tetragonal SnP was studied in r2SCAN meta-GGA, where its net spin moment equals 0.00 μB/atom.
Within HSE06 hybrid DFT, Mg2AsI6Br (P-1) is found to have a calculated smallest direct gap of 3.30 eV, a calculated SOC-corrected band gap of 3.03 eV, a volumetric mass density of 3.62 g/cm^3 and a formation energy ΔE_cp relative to the most competing phases of 7 meV/atom.
Within r2SCAN meta-GGA, MnCo2Ga4 (P4/mmm) (remark: the magnetic order is undecided) is found to have a maximum magnetic moment on an individual atom of 3.10 μ_B, a μ_0M_s of 0.00 T, a Fermi-level spin polarization magnitude of 0.00 % and an energy change from FM to the most stable non-FM ordering of -2 meV per magnetic atom.
Ag2Cr2O7 (P-1) was studied in HSE06 hybrid DFT, where its calculated band gap equals 2.45 eV.
The (121) surface of HfVMo (Imma) was studied in r2SCAN meta-GGA, where its surface energy equals 2.58 J/m2.
Within r2SCAN+rVV10, the PtTe8 (001) surface (Fmmm) is found to have a work function φ of 4.54 eV.
Experiment gives ZrTiO4 (columbite-type (alpha-PbO2), disordered cations, Pbcn) a bulk modulus of 144 GPa (ceramic, 300 K, high-pressure x-ray diffraction). Within r2SCAN+rVV10, ZrTiO4 (C2/c) is found to have a bulk modulus B_0 of 231 GPa.
Ba3La2Te10 (I4/mmm) was studied in r2SCAN meta-GGA, where its transparency bandwidth above the lowest plasmon energy equals 0.00 eV, its width of the spectral range with hyperbolic behavior equals 1.21 eV, its CIELAB chroma C*_ab equals 32, its CIELAB L* equals 65, its CIE a* equals 28 and its CIELAB b* equals 14.
Within AMSET without the carriers' screening of phonons (r2SCAN's bands fitted to HSE06's, with spin-orbit coupling), r-BN (temperature: 300, bands: hse06, carriers: holes, doping: 19) is found to have a p-type Seebeck coefficient S (10¹⁹ cm⁻³, 300 K, AMSET) of 482 μV K⁻¹.
Within HSE06 hybrid DFT, InSb3S6 (C2/m) is found to have a calculated smallest direct gap of 1.03 eV and a calculated SOC-corrected band gap of 0.96 eV.
the Sc4Te4Se (201) surface (C2/m) was studied in r2SCAN+rVV10, where its surface energy equals 0.57 J/m2.
Ta2V3Ge (Cmcm) was studied in r2SCAN meta-GGA, where its modulus of rigidity equals 82 GPa and its E equals 217 GPa.
ZnGeN2 (Pna21) was studied in r2SCAN meta-GGA, where its average volume per atom equals 11.3 Å^3/atom.
Pd3S (Cmcm) was studied in DFT (PBEsol), where its enthalpy of formation equals -0.27 eV per atom.
Within r2SCAN meta-GGA, Pt2HfO6 (P-31m) is found to have a volumetric mass density of 10.78 g/cm^3, a formation energy ΔE_cp relative to the most competing phases of 69 meV/atom and an E_coh of 5.48 eV per atom.
Within r2SCANh, NdTiTaO6 (P312) (remark: 4f levels left out) is found to have a calculated band gap of 4.91 eV.
In4TeSe2 (Pnnm) (temperature: 600, bands: hse06, carriers: electrons, doping: 19) was studied in phonons at Γ and the response to a field (r2SCAN+rVV10), where its ε_s (AMSET input) equals 30.9 and its effective polar phonon frequency in energy units equals 12 meV.
Within r2SCAN+rVV10, MgBe5As2Se3 (Imm2) is found to have a bulk modulus B_0 of 76 GPa.
CdTiMoO6 (P3) was studied in r2SCANh, of the electrons alone, at long wavelengths, where its n_max − n_min equals 0.376 and its refractive index n equals 2.197.
KNaTaWO6 (P4bm) was studied in r2SCAN meta-GGA, where its average volume per atom equals 12.2 Å^3/atom.
Within r2SCAN with independent particles and HSE06's gap, at long wavelengths, Zn2Al3SiAsTe7 (Pm) (gap: HSE06, wavelength: 193, thickness: 500) is found to have a static refractive index in the independent-particle approximation of 2.82 and an IPA birefringence Δn(0) in the static limit of 0.025.
AlTiB2O6 (C2/c) was studied in r2SCAN+U (remark: the magnetic order is undecided), where its maximum magnetic moment on an individual atom equals 0.74 μ_B, its μ_0M_s equals 0.15 T and its energy change from FM to the most stable non-FM ordering equals 0.0 meV per magnetic atom.
CsGaSe2-mC64 was studied in HSE06 hybrid DFT, where its calculated smallest direct gap equals 2.98 eV.
Within r2SCANh, CdP2 (Pna21) is found to have a static dielectric constant ε_0 of 10.0.
Within r2SCAN, for the best-conducting or the mean polarisation, WC-type RuB is found to have a ħω at interband Im ε = 1 (best-conducting or mean polarization) of 0.68 eV.
The (001) surface of Pd5Au2In2 (Cmcm) was studied in r2SCAN meta-GGA, where its work function φ equals 4.72 eV.
Within r2SCAN meta-GGA, Li5SiSb4 (C2/m) is found to have a bulk modulus B_0 of 36 GPa.
The (100) surface of Ba2SrMgTe2S3 (P21/m) was studied in r2SCAN+rVV10 (remark: perhaps lowered by a distortion), where its surface energy equals 0.41 J/m2.
Sc2CdZn (Fm-3m) (spin-orbit: if heavy) was studied in r2SCAN meta-GGA, where its 300 K resistivity of 8-nm-wide square nanowires from r2SCAN, corrected for spin-orbit interaction where applicable equals 29.9 μΩ·cm.
MgZn7Te8 (F-43m) was studied in r2SCAN+rVV10, where its volumetric mass density equals 5.42 g/cm^3, its formation energy ΔE_cp relative to the most competing phases equals 11 meV/atom and its E_coh equals 2.69 eV per atom.
Ti4RuOs3 (R-3m) was studied in r2SCAN meta-GGA, where its volumetric mass density equals 12.29 g/cm^3, its formation energy ΔE_cp relative to the most competing phases equals 1 meV/atom, its E_coh equals 6.99 eV per atom and its electronic density of states at the Fermi level N(E_F) equals 0.18 per eV per atom.
Within r2SCAN meta-GGA, CsBa5Ta4Nb2O18 (P-6m2) is found to have an enthalpy of formation of -3.04 eV per atom.